Simulation summary

Zr2N (P42/mnm), (110) surface | r2SCAN meta-GGA | specific surface energy 2.17 J/m2
rhombohedral Y<sub>3</sub>Zn<sub>2</sub>N<sub>4</sub> (R-3m), spin-orbit: if heavy | r2SCAN meta-GGA | ρ<sub>ph</sub>(300 K) along the best-conducting direction (r2SCAN, SOC-corrected where applicable) 14.27 uOhm cm | maximum-to-minimum directional resistivity ratio from r2SCAN with any spin-orbit coupling correction 29.02 | phonon contribution to the resistivity at 77 K from Ziman's formula with the r2SCAN functional and any spin-orbit coupling (SOC) correction 1.27 uOhm cm | relative temperature coefficient of the electron-phonon resistivity, d(ln ρ)/dT, at 300 K 0.460 % per K | Drude relaxation time at 300 K (r2SCAN, with any spin-orbit correction) 19.1 fs | bare plasma frequency from the r2SCAN functional, after any correction for spin-orbit effects 3.49 eV
NaCl-type dysprosium monobismuthide | r2SCAN meta-GGA | electrical resistivity at 300 K 24.5 uOhm cm [observed: resistivity = 40.2 μΩ cm (single crystal, 300 K, four-probe ac)]
Ti3GaC2 (P63/mmc), (10-10) surface | r2SCAN meta-GGA | workfunction 3.86 eV
rhombohedral ordered PbTe<sub>0.5</sub>Se<sub>0.5</sub> (R-3m), temperature: 900, bands: hse06, carriers: electrons, doping: 19 | phonons at Γ and the response to a field (r2SCAN+rVV10) | static dielectric constant ε<sub>s</sub> (AMSET input) 243.9 | effective energy of the polar optical phonons 17 meV
BaPbMnTiO6 (R3m), double counting: following, bands: pbesol, kelvin: 600, wavelength: 633 | PBEsol+DMFT at 600 K with no U on the anions | PM-state gap in the DMFT optical-response calculation 1.5 eV | DMFT reflectance at 633 nm 30 % | absorption coefficient at a wavelength of 633 nm from dynamical mean-field theory 5.7 per μm | photon energy at α = 5 × 10⁴ cm⁻¹ for an insulator in DMFT 1.9 eV | DMFT-calculated solar absorptivity of the insulator at a film thickness of 200 nm 41 %
orthorhombic BaAg (Cmcm) | r2SCAN meta-GGA | energy width of the hyperbolic regime 0.00 eV | C*<sub>ab</sub> 7 | CIE L* 76 | CIELAB red–green component 1 | CIELAB b* 7 | smallest eigenvalue of the plasma frequency tensor 2.99 eV
Ru2B3 (P63/mmc) | r2SCAN meta-GGA | shear modulus of elasticity 192 GPa | E-modulus 477 GPa
tetragonal LaAgSe<sub>2</sub> (P-42<sub>1</sub>m) | derived from AMSET without the carriers' screening of phonons (r2SCAN's bands fitted to HSE06's, with spin-orbit coupling), and from the phonons' Boltzmann equation (r2SCAN+rVV10) | dimensionless figure of merit at 600 K, optimized over hole concentration, with the phonon thermal conductivity scaled from 300 K 0.31
trigonal MnSnGeO<sub>6</sub> (P-31c) | r2SCAN+U | E<sub>f</sub> -1.90 eV per atom
tetragonal Fe<sub>3</sub>Ni (221) surface (P4/mmm) | r2SCAN meta-GGA | workfunction 4.21 eV
monoclinic Ga<sub>3</sub>PTe<sub>3</sub> (Cc) | HSE06 hybrid DFT | calculated bandgap energy 1.22 eV
monoclinic HgZn<sub>2</sub>Sb<sub>3</sub> (P2<sub>1</sub>/c) | Boltzmann equation in r2SCAN | relative coherence contribution to the lattice thermal conductivity at 300 K (BTE, r2SCAN) 20.26 % | mean phonon Γ/ω at 300 K (r2SCAN BTE) 5.10 %
rhombohedral CuW<sub>2</sub>O<sub>6</sub> (R32) | r2SCAN meta-GGA | incompressibility 184 GPa
NaBiNb4O4F16 (C2) | r2SCANh | mean atomic volume 14.9 Å³/atom
trigonal Sc<sub>2</sub>Hf<sub>2</sub>C<sub>3</sub>Cl<sub>2</sub> (P-3m1) | r2SCAN meta-GGA | mean atomic volume 15.7 Å³/atom